With DFT-PBEsol, we obtain for wurtzite indium antimonide (under uniaxial strain of -0.75% in the [11̄00] direction) (remark: without LO-TO splitting) a maximum zone-center phonon frequency (no LO-TO splitting) of 176 cm^-1. Experimentally, unstrained InSb (zincblende, F-43m) has a highest zone-centre phonon of 179.6 cm⁻¹ (300 K, polarized micro-Raman).
With DFT-PBEsol, we obtain for ordered Si₀.₈₇₅Ge₀.₁₂₅ (P4̄3m) a theoretical minimum direct energy gap of 0.278 eV.
With DFT-PBEsol, we obtain for Cd₃F₂Br₄ (I4/mmm) ((001) in-plane biaxial strain of +2.4%) (remark: without LO-TO splitting) a maximum zone-center phonon frequency (no LO-TO splitting) of 488 cm^-1.
Calculations on rocksalt lithium chloride (Fm3̄m) with DFT-PBE yield a volume of 17.1 A^3/atom. As measured, LiCl (Fm-3m) has a volume of 17.00 Å³/atom (diffraction).